Simulation summary

Task: estimate the r²SCAN result for Zr2Ag2In3Sn (Fmmm).
Answer: density of states within about 0.2 eV of the Fermi level 0.338 states/eV per atom

Q: What does r²SCAN give for BaCu2O2 (barium copper oxide) (#141) (+3% biaxial strain parallel to (110))?
A: The computed band gap is 1.8 eV.

Q: What does rSCAN give for BiSF (#156) (remark: doubtful: it includes the strain energy of another functional's geometry)?
A: The energy relative to the Pnma structure is 59.15 meV/atom.

Q: What does LDA give for MgGaSbS (#160) (remark: doubtful: it includes the strain energy of another functional's geometry)?
A: The energy of formation is -0.7 eV per atom.

Task: estimate the PET-OMat-S (machine-learned potential) result for the Ag-Co-Sn compound Ag5CoSn2 (#160).
Answer: energy of formation 0.1 eV per atom

Q: What does rMS-RPBEl give for ordered Sn2Ge0.5Si0.5C (#6)?
A: The density of states within about 0.2 eV of the Fermi level is 0.204 states/eV per atom.

Task: estimate the r²SCAN result for Rb2LiAuH6 (rubidium lithium gold hydride) (#139) (uniaxial strain ∥ [100]: -1%) (remark: doubtful: two programs disagree under PBEsol).
Answer: mean electron mass 0.96 electron masses

Q: What does LDA give for ordered Ba0.5Sr0.5Zn (#160)?
A: The volume is 33 Å³ per atom.

Task: estimate the r²SCAN result for CaSb2RuO6 (#146) (uniaxial [0001] strain of -4.5%, laterally clamped).
Answer: density of states within about 0.2 eV of the Fermi level 0.243 states/eV per atom, spin polarisation near the Fermi level -99.74 % and largest spin moment on one atom 1.385 μB

Task: estimate the HSEsol result for the Ta-Mn-Mg compound Ta3Mn8Mg (#156) (with the lattice vectors of Ta3Mn8Zn).
Answer: density of states within about 0.4 eV of the Fermi level 0.440 states/eV per atom, spin polarisation near the Fermi level -2.38 % and largest spin moment on one atom 2.720 μB

Q: What does PET-OMat-S (machine-learned potential) give for InAl5P3Sb3 (#156) (+1.6% biaxial strain parallel to (0001))?
A: The energy relative to the unstrained cell is 4.621 meV/atom and the mean in-plane stress, positive in tension is 1.748 GPa.

Q: What does GGA-PBEsol give for Sc2InSe (scandium indium selenide) (#166)?
A: The lowest optical phonon at the zone centre (negative if imaginary) is 99.61 cm⁻¹.

When Bi2Se3 (R-3m) is measured, the hole mass is 0.25 m_e (1e+19 carriers per cm³, density-of-states, p-type, approximate).
Q: What does r²SCAN give for guanajuatite (Bi2Se3) ((001) plane strained biaxially by +1.5%, remaining dimensions unchanged)?
A: The hole mass (harmonic mean over directions) is 0.561 m_e, the energy relative to the unstrained cell is 2.278 meV/atom and the mean in-plane stress, positive in tension is 0.828 GPa.

Task: estimate the GGA-PBEsol result for Mn6GaGe (P4/mmm) (+2% biaxial strain in the (100) plane).
Answer: density of states within about 0.2 eV of the Fermi level 0.963 states/eV per atom, spin polarisation near the Fermi level -3.79 %, largest spin moment on one atom 2.802 μB, energy relative to the unstrained cell 4.645 meV/atom and mean in-plane stress, positive in tension 2.780 GPa

Task: estimate the PET-OMat-S (machine-learned potential) result for ordered Hf0.5Zr1.5PbAs (#156).
Answer: volume 23 Å³ per atom

Task: estimate the HSE result for TiMoTaC3 (titanium molybdenum tantalum carbide) (#12).
Answer: computed band gap 0.0 eV

Task: estimate the r²SCAN+rVV10 result for SrFeSn2Ge (I4mm).
Answer: computed band gap 0.0 eV

Task: estimate the GGA-PBEsol result for the Sr-Cu compound SrCu (#166).
Answer: volume 30 Å³ per atom

Q: What does PET-OMat-S (machine-learned potential) give for the Pt-Ni compound Pt7Ni4 (#2) (+1% biaxial strain parallel to (010))?
A: The volume is 14 Å³ per atom.

Task: estimate the SevenNet-0 (machine-learned potential) result for Sn5Pb3Si2 (tin lead silicide) (#44) (-1.5% biaxial strain parallel to (010)) (remark: doubtful: it relaxed to a cell whose proportions differ from the given one's by over 8%).
Answer: energy relative to the unstrained cell 2.085 meV/atom and mean in-plane stress, positive in tension -0.634 GPa

Q: What does r²SCAN+SOC give for Na2ThAs2 (sodium thorium arsenide) (#164)?
A: The mean electron mass is 0.64 electron masses.

Q: What does GGA-PBEsol give for LiHg2TlTe4 (I-42m)?
A: The lowest optical phonon at the zone centre (negative if imaginary) is 24.02 cm⁻¹.

Measurements on SbNS2Cl6 (Immm) find a = 7.07, b = 7.976, c = 9.299 Å (diffraction, on the paper's own axes).
Task: estimate the HSE06+D3 result for SbNS2Cl6 (Immm) (at 8 GPa).
Answer: lattice constant a 6.541 Å, lattice constant b 7.396 Å, lattice constant c 8.336 Å, density 3.398 g/cm³, mean distance to the nearest neighbour 2.074 Å and shortest distance from Sb to its first shell of neighbours 2.311 Å

Task: estimate the HSE result for the Ti-Pd-Pt compound Ti6PdPt (#200).
Answer: energy of formation -0.5 eV per atom